| Crystal | Space group | System | measured | Theory | Remark | Result |
|---|---|---|---|---|---|---|
| zinc blende AlAs | #216 | -0.8% biaxial strain in the (110) plane | - | PBE | - | harmonic mean of the directional hole effective masses 0.230 mₑ; energy relative to the unstrained structure 1.421 meV per atom; avg. in-plane stress (+ = tension) -1.162 GPa |
| GePd₆SiSn | #174 | - | - | PBE | - | formation enthalpy -0.58 eV atom⁻¹ |
| Co₆NbW | #187 | - | - | r2SCAN | doubtful | net magnetic moment μ 0.37 μB/atom |
| AgGa | #221 | - | - | WC | doubtful | mean carrier speed at the Fermi energy 11.52 10⁵ m/s |
| Ni3Si | Pm-3m | - | - | PBE | - | mean carrier speed at the Fermi energy 1.687 10⁵ m/s |
| CuIn₈Mn₂Zn | #89 | - | - | MACE-MPA-0 (machine-learned potential) | without LO-TO splitting | highest phonon wavenumber at q = 0 (without LO–TO splitting) 177 1/cm |
| B2 MgAg | Pm-3m | - | a = 3.287 Å (CsCl type (B2)), density 6.111 g/cm³ (beta', single crystal, 77 K) | PBEsol | - | unit-cell parameter a 3.282 angstrom; theoretical density 6.209 g/cm³; ⟨dNN⟩ 2.842 angstrom |
| Br₂CuO₂Sr₂ | #139 | -1.2% biaxial strain in the (100) plane | - | PBE+D3(BJ) | - | calculated Eg 0.00 eV |
| BrH₅Rb₂Sn₂ | #123 | at 4 GPa | - | PBE | - | unit-cell parameter a 4.388 angstrom; unit cell dimension c 9.995 angstrom; theoretical density 4.256 g/cm³; ⟨dNN⟩ 2.388 angstrom; shortest Sn nearest-neighbour distance 2.015 angstrom; longest Sn–X distance (X = first-shell neighbor) 2.194 angstrom |
| BeTe | #216 | - | smallest direct gap 4.1 eV (zinc blende, 300 K, optical reflection) | GW (G0W0@PBE) | - | calculated direct gap Eg,dir 4.676 eV |
| Al₂CoMn | #123 | - | - | r2SCAN | doubtful | DOS within ~0.2 eV of EF 0.496 states/eV per atom; mean carrier speed at the Fermi energy 3.139 10⁵ m/s; spin polarization around the Fermi energy -63.90 %; max. atomic spin moment ms 2.507 μB |
| spinel CdSe₄Y₂ | #227 | +2.25% shear strain between [110] and [001] | - | WC | - | calculated direct gap Eg,dir 0.460 eV |
| CoO₃Zn | #148 | +1% uniaxial strain along [0001] | - | r2SCAN | - | net magnetic moment μ 0.20 μB/atom |
| S₈TaW₃ | #25 | - | - | PET-OMAD-S (machine-learned potential) | doubtful: it includes the strain energy of another functional's geometry | formation enthalpy -0.96 eV atom⁻¹ |
| AlGa₅P₆ | #156 | +1% biaxial strain in the (0001) plane, other dimensions held | - | HSE06@PBE | - | calculated Eg 1.98 eV |
| Mn₅Si₃ | #193 | +1% uniaxial strain along [11-20] | unstrained Mn5Si3 (P63/mcm): volume 12.44 Å³/atom (diffraction) | LDA | - | average volume per atom 10.6 Å^3/atom |
| O₅VW | #25 | - | - | r2SCAN | - | net magnetic moment μ 0.10 μB/atom |
| PdFePt3Ni3 | P-4m2 | - | - | PBE | - | average volume per atom 13.5 Å^3/atom |
| BaCaV2O6 | P-6m2 | on the lattice of BaCaMn2O6 | - | PBE | - | ⟨dNN⟩ 2.111 angstrom; V-site bond length averaged over the 6 nearest neighbours 1.943 angstrom |
| GaAl2NAs2 | Imm2 | - | - | PBE | - | formation enthalpy -0.45 eV atom⁻¹ |
| C₃Hf₄N | #166 | - | - | PBE | - | formation enthalpy -1.30 eV atom⁻¹ |
| N₂VW | #156 | - | - | LDA | doubtful: it includes the strain energy of another functional's geometry | formation enthalpy -1.09 eV atom⁻¹ |
| B2 AuZn | #221 | - | C11 141.8 GPa (single crystal, ultrasonic pulse echo), C12 133.9 GPa (single crystal, experiment) | PBE+D3(BJ) | - | DOS within ~0.2 eV of EF 0.239 states/eV per atom; mean carrier speed at the Fermi energy 14.48 10⁵ m/s; modulus of rigidity (Hill average) 23.58 GPa; Young's modulus (Voigt–Reuss–Hill average) 66.95 GPa; elastic stiffness coefficient c11 144.4 GPa; elastic stiffness coefficient c12 135.8 GPa |
| Fe₂NiPd | #156 | at 5 GPa | - | PET-OMat-S (machine-learned potential) | - | average volume per atom 12.3 Å^3/atom |